First-principles data

At the r2SCAN level, the (210) face of michenerite (BiPdTe) shows a surface energy per unit area of 0.55 J/m2. According to HSE06, AsIn2LiTe2 (I-4m2) has a calculated band gap Eg of 1.37 eV. According to r2SCAN, Cl3FK2Sn (Cc) has a modulus of rigidity (G) of 8 GPa and a Young's modulus E of 20 GPa. According to r2SCAN, HfRu2Ti (P4/mmm) has a magnetic moment of 0.00 μ_B/atom. According to r²SCAN+rVV10, CsLa3Se2Te (P4/nmm) has an E_f of -1.76 eV per atom. In the lab, NiMnO3 (R-3) shows an ordered moment of 2.2 μB (for Mn, neutron diffraction). In the lab, NiMnO3 (ilmenite, R-3) shows a saturation magnetisation of 0.126 T (298 K). According to HSE06, NiMnO3 (Ibca) has a maximum local magnetic moment of 2.65 μ_B, a volume magnetization μ0M of 0.24 T and an E(lowest non-FM order) − E(FM) of -21 meV per magnetic atom. According to r2SCAN, a (11-20)-oriented Ca3GeO surface (R-3m) (remark: may be polar) has a surface energy per unit area of 1.33 J/m2. At the HSE06 level, NaSiSe2 (C2/m) shows a calculated Eg (direct) of 3.37 eV and a calculated Eg (with SOC) of 3.11 eV. At the r²SCAN+rVV10 level, Ca2F6Pb (I4/mmm) shows an average volume per atom of 14.5 A^3/atom. According to r2SCAN, a (110)-oriented CuMnSe2 surface (I-42d) has a surface energy per unit area of 0.47 J/m2. At the r2SCAN level, BaCuAl4Si2 (R-3m) shows a modulus of rigidity (G) of 47 GPa and a Young's modulus E of 115 GPa. According to r2SCAN, AcNiZn (Pnma) has a magnetic moment of 0.00 μ_B/atom. According to r2SCAN, CsGa4O(OH)3F8 (Cm) has a modulus of rigidity (G) of 41 GPa and a Young's modulus E of 104 GPa. When FeNb2O6 (Pbcn) is measured, the ordered moment is 3.87 μB (for Fe, 4.2 K). According to r2SCAN, FeNb2O6 (Pbcn) (remark: the magnetic order is undecided) has a maximum local magnetic moment of 3.44 μ_B, a volume magnetization μ0M of 0.45 T and an E(lowest non-FM order) − E(FM) of 0.0 meV per magnetic atom. At the G0W0 with spin-orbit coupling level, Cs3NaSe (Pm-3m) shows a calculated band gap Eg of 1.13 eV. According to r2SCAN, C7Pa2Sc6 (Fm-3m) (remark: the magnetic order is undecided) has a maximum local magnetic moment of 0.13 μ_B, a volume magnetization μ0M of 0.10 T and an absolute spin polarisation at the Fermi level of 29 %. According to r²SCAN+rVV10, FGeLiO2 (P2_1/m) has a Young's modulus E of 248 GPa. At the r2SCAN level, CdP2S2Ta3 (P6_3/mmc) shows a crystal density of 8.88 g/cm3, a cohesive energy per atom of 5.68 eV per atom and a DOS at EF of 0.243 per eV per atom. According to r2SCAN, Ca9ReO9 (P4/nmm) has an E_f of -3.00 eV per atom. At the r²SCAN+rVV10 level, Cl8Na7Tl (R-3m) shows a bulk modulus K of 29 GPa. At the r2SCAN level, AlN2Nb (P6_3mc) shows a modulus of rigidity (G) of 124 GPa and a Young's modulus E of 321 GPa. According to r²SCAN+U, Cs9K3Fe2W4O24 (P-3m1) has a modulus of rigidity (G) of 12 GPa and a Young's modulus E of 32 GPa. According to r2SCAN, a (100)-oriented La7O24Sc8Th surface (P-1) has a surface energy per unit area of 1.21 J/m2. According to r2SCAN, C12WZr11 (C2/m) has an average volume per atom of 12.8 A^3/atom. In the lab, Li2O3Zr (C2/c) shows a smallest direct gap of 5.5 eV (powder, UV-vis diffuse reflectance). According to HSE06, Li2O3Zr (Cmcm) has a calculated Eg (direct) of 5.09 eV and a calculated Eg (with SOC) of 4.57 eV. At the r2SCAN level, HoCoGe2 (Cmcm) shows an average volume per atom of 17.2 A^3/atom. At the r²SCAN+rVV10 level, a (110)-oriented Na5SbSe8W surface (I-4m2) shows a surface energy per unit area of 0.32 J/m2. According to r²SCAN+rVV10, Li2CaMg2GeTe2 (R-3m) has a crystal density of 3.65 g/cm3, an energy above the lowest-energy combination of other phases of 40 meV/atom and a cohesive energy per atom of 3.28 eV per atom. At the r²SCAN+rVV10 level, Cr8P8RbSr5 (P4/mmm) shows a magnetic moment of 0.00 μ_B/atom. At the r2SCAN level, In3Ir2La3Ru (P-62m) shows a bulk modulus K of 98 GPa. At the r2SCAN level, InAlAs2 (Pna21) shows a crystal density of 4.76 g/cm3, an energy above the lowest-energy combination of other phases of 7 meV/atom and a cohesive energy per atom of 3.43 eV per atom. According to r2SCAN, BaPt3Sb2 (P-3m1) has a magnetic moment of 0.00 μ_B/atom.